T′-La2CuO4 (space group I4/mmm) | r2SCAN | largest atomic moment: 0.48 μB | magnetisation: 0.00 T | lead of parallel spins over the best other order: -41 meV per magnetic atom; vs lab value: La2CuO4 (Cmce): ordered moment 0.5 μB (for Cu, approximate value)
Be5 Cr2 Mn2 S9 (space group I-4m2) | r2SCAN | density: 2.98 g/cm³ | energy above competing phases: 55 meV/atom | cohesive energy: 4.36 eV/atom
Ba1 Fe2 O4 (space group P6_322) | r2SCAN | energy of formation: -2.15 eV/atom
CrVO3 (space group P21/m) | r2SCAN+U | energy of formation: -2.27 eV/atom
Al1 Cr1 O3 (space group R-3) | r2SCAN+U | strain at the best match to Ni(111) that keeps its symmetry: 1.3 % | smallest cell that fits Ni(111) within 2%: 21 Å² | strain at the best simple match to Ni(111) that keeps its symmetry: 1.3 % | strain at the best simple match to Ni(111): 1.3 %
Co2MnAl (space group Fm-3m) | r2SCAN | net moment: 1.03 μB/atom; vs lab value: saturation moment per atom 0.99 μB (polycrystal, 5 K, SQUID magnetometry)
Cl5 Mn4 N1 (space group C2/c) | r2SCAN+U | density: 3.47 g/cm³ | energy above competing phases: 124 meV/atom
Cl4 Cs1 Mn1 (space group P4/mmm) | r2SCAN+U+rVV10 | energy of formation: -1.59 eV/atom
SrZn(CO3)2 (space group P-4n2) | r2SCAN | static permittivity: 6.1
Al1 Mn2 Na1 O4 (space group I-42m) | r2SCAN | density: 3.72 g/cm³ | energy above competing phases: 44 meV/atom | cohesive energy: 5.13 eV/atom
Ir2 Mn5 Pt1 Te2 (space group P4/nmm) | r2SCAN | calculated band gap: 0.00 eV
H1 Se1 Y1 (space group P4/nmm) | r2SCAN | energy of formation: -1.56 eV/atom